Calculated properties

1. Li2NbVSe4 (lithium niobium vanadium selenide) in P-6m2, no. 187: r2SCAN volume per atom 18 Å³/atom
2. In2Ni3As (indium nickel arsenide) in R-3m, no. 166: r2SCAN (remark: doubtful) c lattice constant 10.99 angstrom
3. Ca2LuAgTe4 (calcium lutetium silver telluride) in P2/m, no. 10: r2SCAN ΔE_f -1.4 eV per atom
4. intermetallic Ta2NbGa2 in P4/mbm, no. 127: r2SCAN volume per atom 17 Å³/atom
5. WIrNi4 in F-43m: MACE-MPA-0 (machine-learned potential) (remark: without LO-TO splitting) highest phonon wavenumber at q = 0 (without LO–TO splitting) 403 cm-1
6. intermetallic UNi4Al in F-43m, no. 216, (001)-plane biaxial strain: +3%: BEEF-vdW ΔE vs. the undeformed cell 13.66 meV per atom, average of the two in-plane principal stresses (tension taken as positive) 5.115 GPa
7. C10H10Cl4N2Pt in C2/m, no. 12: r2SCAN+D3(BJ) effective mass of electrons 2.76 m₀
8. BTe in Fmm2, no. 42: rev-vdW-DF2 (remark: doubtful: two programs disagree under rev-vdW-DF2) computed VBM–CBM gap 1.2 eV
9. KRuO3 (potassium ruthenium oxide) in P21/m, no. 11: HSE06 largest on-site spin moment 0.653 Bohr magnetons
10. SrLaRu2Ge2 (strontium lanthanum ruthenium germanide) in P4mm, no. 99: OFR2 electronic DOS in a window of about ±0.2 eV centered on the Fermi energy 0.739 states/eV per atom
11. Mn2Fe5Ni3 in P2/m: r2SCAN (remark: doubtful: it includes the strain energy of another functional's geometry) ΔE_f 0.2 eV per atom
12. NbMo2CrN2 (niobium molybdenum chromium nitride) in P4mm, no. 99, (001)-plane biaxial strain: +1%: PBEsol+DMFT largest long-lived d-shell local moment in the paramagnetic state 2.275 Bohr magnetons, maximum equal-time d-shell moment 2.798 Bohr magnetons
13. intermetallic Ti2IrAl5 in C2/m, no. 12: PBEsol (remark: without LO-TO splitting) highest phonon wavenumber at q = 0 (without LO–TO splitting) 401 cm-1
14. YLa3O6 in R-3: PBEsol (remark: doubtful) hole conductivity effective mass (directional harmonic mean) 1.930 m₀
15. intermetallic Mg5Zr4 in I4/mmm, no. 139: HSE06 lowest optical-branch frequency at the BZ center (negative for an imaginary mode) 121.9 cm-1
16. GaBiS (gallium bismuth sulfide) in C2/m, no. 12, (100)-plane biaxial strain: -0.5%: rev-vdW-DF2 electronic DOS in a window of about ±0.2 eV centered on the Fermi energy 0.050 states/eV per atom, ΔE vs. the undeformed cell 0.297 meV per atom, average of the two in-plane principal stresses (tension taken as positive) -0.268 GPa
17. SrW2S6 (strontium tungsten sulfide) in C2/m, no. 12: LDA effective mass of electrons 0.50 m₀
18. C3S8 in P-1, no. 2: r2SCAN+D3(BJ) longest C bond length in the first coordination shell 1.734 angstrom
19. intermetallic W2CoAg in Pmm2, no. 25: r2SCAN-L electronic DOS in a window of about ±0.2 eV centered on the Fermi energy 0.802 states/eV per atom, mean Fermi speed 3.275 10⁵ m/s
20. Ga5Al2As5Sb2 in R3m, +1.5% uniaxial strain along [0001]: PET-OMAD-S+D3(BJ) (machine-learned potential) ΔE vs. the undeformed cell 1.874 meV per atom, stress along the uniaxial loading direction (positive for tension) 1.677 GPa
21. Ge4Si7C in P3m1, no. 156: GFN1-xTB (tight binding) (remark: without LO-TO splitting) highest phonon wavenumber at q = 0 (without LO–TO splitting) 507 cm-1
22. intermetallic Ti3Fe2Pd in P4/mmm, no. 123: EAM (force field) elastic stiffness constant C44 89.68 GPa, polycrystalline Poisson's ratio ν (Hill average) 0.370, polycrystalline longitudinal sound velocity 5.301 km s⁻¹, polycrystalline transverse sound velocity 2.407 km s⁻¹, elastic-constant Debye temperature T_D 328.1 K
23. NaBiZr2O6 (sodium bismuth zirconium oxide) in C2/m, no. 12: MACE-MPA-0 (machine-learned potential) (remark: without LO-TO splitting) highest phonon wavenumber at q = 0 (without LO–TO splitting) 752 cm-1
24. RbCl in Fm-3m, on the lattice of KCl: PBEsol (remark: without LO-TO splitting) highest phonon wavenumber at q = 0 (without LO–TO splitting) 156 cm-1 [lab value: RbCl (Fm-3m): highest zone-centre phonon = 118 cm⁻¹ (film, far-infrared transmission)]